Calculations on AlTaO4 in P1 with DFT (PBEsol) yield a volume of 10 Å³ per atom. Experiment gives AlTaO4 (C2/m) a volume of 11.73 Å³/atom (diffraction).
Calculations on GeSi4C5 in P3m1 with r2SCAN meta-GGA yield a volume of 11 Å³ per atom.
Calculations on cubic GeIrMnMo in F$\bar{4}$3m (under uniaxial strain of +2% in the [001] direction) with DFT (PBEsol) (remark: doubtful) yield a volume of 14 Å³ per atom.
Calculations on rhombohedral La$_5$Sb$_8$Y$_3$ in R$\bar{3}$m (+1.5% (0001) biaxial strain) with vdW-DF3-opt1 yield a volume of 32 Å³ per atom.